Calculated properties

rutile lead dioxide / HSE12s (remark: doubtful: the gap is so narrow that the bands may be crossed or inverted) / theoretical smallest direct gap 0.439 eV
MnCoGe in I4mm / SevenNet-l3i5 (machine-learned potential) (remark: doubtful: it relaxed to a cell whose proportions differ from the given one's by over 8%) / bulk modulus 123 GPa
AgNaCs<sub>2</sub>F<sub>6</sub> in Fm-3m / SevenNet-0 (machine-learned potential) / bulk modulus 28 GPa
Cu<sub>3</sub>TaTi<sub>3</sub> in R3m / SevenNet-0 (machine-learned potential) / bulk modulus 124 GPa
Sn<sub>3</sub>Cd<sub>3</sub>Se<sub>5</sub>Te in C2/m / DFT-r2SCAN / density of states within about 0.4 eV of the Fermi level 0.168 states/eV per atom
Ni<sub>5</sub>Pd<sub>2</sub>Fe<sub>2</sub> in C2/m, biaxially strained by -1.5% in the (010) plane / DFT-PBEsol / net moment 1.05 μB/atom
Cd2Zn2TeS3 in Cm / rMS-RPBEl / hole mass (harmonic mean over directions) 0.296 m_e
Co<sub>2</sub>Pd<sub>3</sub>RuSi<sub>3</sub> in Amm2 / DFT-r2SCAN / bulk modulus 186 GPa
Ba3Sc2Bi4 in C2/m, +1.5% biaxial strain in the (100) plane / DFT-PBEsol / energy relative to the unstrained cell 2.513 meV/atom / mean in-plane stress, positive in tension 0.756 GPa
RhMn<sub>3</sub> in P-4m2 / DFT (LDA) / density of states within about 0.4 eV of the Fermi level 1.213 states/eV per atom / largest spin moment on one atom 1.502 μB; vs experiment: RhMn3 (Pm-3m): ordered moment = 3.6 μB (for Mn, 77 K, neutron powder diffraction)
Zr<sub>3</sub>HfLi<sub>2</sub>N<sub>6</sub> in Cm, P = 6 GPa / DFT-HSE06 / lattice constant a 16.08 Å / lattice constant b 3.205 Å / lattice constant c 5.554 Å / density 6.800 g/cm³ / mean distance to the nearest neighbour 2.158 Å / shortest distance from N to its first shell of neighbours 2.085 Å
Cd2Zr3O8 in C2/m, +0.5% biaxial strain in the (010) plane / DFT-r2SCAN / mean electron mass 0.49 m_e